[DFT (PBEsol)] SnCu₄SiS₆ [Cm, no. 8]: calculated E_g^dir = 0.317 eV; vs experiment: Cu2Sn0.5Si0.5S3 (alloy, Cc): band gap = 1.4 eV